Calculated properties

According to DFT-r2SCAN, rock-salt SiC (remark: doubtful: it includes the strain energy of another functional's geometry) has an energy per atom referenced to form 1 in space group P63mc of 855.1 meV/atom. At the DFT-PBE level, MoRu2 (P-3m1) shows a calculated energy band gap of 0.00 eV. At the DFT-r2SCAN level, MoSeTe (P-6m2) (remark: doubtful) shows a directionally averaged hole effective mass (harmonic mean) of 0.866 m_e. At the PET-OMAD-S (machine-learned potential) level, wurtzite MgTe shows a Hill-averaged shear modulus GH of 11.52 GPa, a Young's modulus (Voigt–Reuss–Hill average) of 31.25 GPa, an elastic constant C11 of 52.14 GPa, an elastic constant C12 of 30.96 GPa, an elastic constant C13 of 25.07 GPa and an elastic constant C33 of 59.83 GPa. According to DFT-PBEsol, TiPbBa2O6 (Fm-3m) (remark: doubtful) has a directionally averaged hole effective mass (harmonic mean) of 1.161 m_e. According to DFT-PBE, ordered Ga1.5Al0.5NP (P3m1) (remark: doubtful: it includes the strain energy of another functional's geometry) has a formation energy from the elements of -0.31 eV per atom. At the DFT-PBE level, rock-salt LaTe shows a near-Fermi-level density of states (DOS, window half-width ≈ 0.2 eV) of 0.726 states/eV per atom and an average vF of 6.164 10⁵ m/s. According to PBE+D3(BJ), ZnNa2SiSe4 (P-3m1) (lattice parameters set to Ag2ZnSiSe4 values) has a calculated energy band gap of 0.00 eV. At the PET-OMat-S (machine-learned potential) level, AlGa5Sb6 (P31m) shows a Hill-averaged shear modulus GH of 27.59 GPa, a Young's modulus (Voigt–Reuss–Hill average) of 68.54 GPa, an elastic constant C11 of 83.97 GPa, an elastic constant C12 of 29.48 GPa, an elastic constant C13 of 19.47 GPa and an elastic constant C33 of 94.18 GPa. At the PET-MAD-S 1.6 (machine-learned potential) level, hexagonal TaB2 (+1.12% [11-20]/[1-100] shear strain) (remark: without LO-TO splitting) shows a maximum zone-center phonon frequency (no LO-TO splitting) of 842 1/cm. At the RPBE level, YGaO3 (P3m1) (remark: doubtful: it relaxed to a cell whose proportions differ from the given one's by over 8%; without LO-TO splitting) shows a maximum zone-center phonon frequency (no LO-TO splitting) of 717 1/cm. At the LAK level, Ba2TaSnO6 (P4/mmm) shows a near-Fermi-level density of states (DOS, window half-width ≈ 0.2 eV) of 0.058 states/eV per atom. In the lab, InSb (F-43m) shows a volume of 34.12 Å³/atom (diffraction). According to WC, zinc-blende InSb has an average volume per atom of 35.2 Å^3/atom. At the DFT-PBEsol level, xenotime-type ScAsO4 shows a lowest q = 0 optical phonon frequency ν_opt (minus sign if imaginary) of 82.70 1/cm, a one-third of the trace of the high-frequency dielectric tensor of 4.241, a long-wavelength index of refraction (isotropic average) of 2.059 and a birefringence Δn (ne − no) of 0.179. At the r2SCAN+D3(BJ)-ATM level, SnZrSe4 (P-3m1) (remark: doubtful: it includes the strain energy of another functional's geometry) shows a formation energy from the elements of -1.00 eV per atom. According to DFT-PBEsol, GeSi2N4 (P21/m) has a low-frequency dielectric constant of 8.7. According to DFT (LDA), InGaAlP3 (P3m1) has an average volume per atom of 21.5 Å^3/atom. At the SevenNet-0 (machine-learned potential) level, PdTeSe (P21/c) (remark: doubtful: this method may have relaxed the cell to another structure than the given one) shows an average volume per atom of 22.7 Å^3/atom. As measured, Co (Fm-3m) has a saturation moment per atom of 1.753 μB (fcc, 0 K). At the WC level, Co (Fm-3m) shows a magnetization M of 1.65 μ_B/atom. At the PBEsol0 level, ordered Hf0.5Zr0.5GeO4 (Cm) shows a calculated energy band gap of 5.78 eV. According to PBE+D3(BJ), CdZnP2S6 (C2) has an average volume per atom of 20.4 Å^3/atom. When unstrained TaGe2 (P6222) is measured, the volume is 15.79 Å³/atom (diffraction). At the rev-vdW-DF2 level, TaGe2 (I4/mmm) (+1% strain applied along the [100] axis) shows an average volume per atom of 16.7 Å^3/atom. As measured, Al (Fm-3m) has a melting point of 933.52 K. According to DFT-r2SCAN, fcc Al has a near-Fermi-level density of states (DOS, window half-width ≈ 0.2 eV) of 0.356 states/eV per atom, an average vF of 15.29 10⁵ m/s and a Tm of 1086 K. According to DFT-r2SCAN, Cd3SSeTe (P3m1) (+3% biaxial strain in the (0001) plane, other dimensions held) has a calculated energy band gap of 0.45 eV. According to DFT-PBEsol, SnSiO3 (R32) has an average volume per atom of 11.2 Å^3/atom. As measured, Ca2N (R-3m) has a = 3.627, c = 18.972 Å (298 K, diffraction). At the DFT-PBE level, Ca2N (R-3m) shows a lattice constant a of 3.609 Å, a lattice constant c of 19.26 Å, a density ρ of 2.159 g/cm^3, a nearest-neighbor distance averaged over all atoms of 2.432 Å, a shortest Ca–X distance (X in the first shell) of 2.432 Å and a maximum first-shell Ca–neighbour separation r_max of 2.432 Å. According to DFT-PBE, orthorhombic ZnSiN2 (Pna21) (-1% biaxial strain in the (010) plane) has a low-frequency dielectric constant of 9.8. According to DFT (LDA), MoCrN2 (P-3m1) ((10-10) in-plane biaxial strain of -0.5%) (remark: doubtful) has a near-Fermi-level density of states (DOS, window half-width ≈ 0.2 eV) of 0.673 states/eV per atom and an average vF of 4.359 10⁵ m/s. At the DFT-r2SCAN level, cubic perovskite MoBaO3 shows an average volume per atom of 13.2 Å^3/atom. According to optB88-vdW, ordered SnSi2.5Ge2.5C (R3m) (+2% strain applied along the [0001] axis) has a calculated energy band gap of 0.00 eV. At the GW (G₀W₀@PBE) level, antifluorite Na2Se ((110) in-plane biaxial strain of +2%) shows a calculated energy band gap of 3.38 eV. According to DFT-PBEsol, Ga2AlN3 (Cm) (-1.5% biaxial strain in the (001) plane) has a maximum first-shell Ga–neighbour separation r_max of 1.952 Å and an out-of-plane strain normal to (001) of 1.130 %.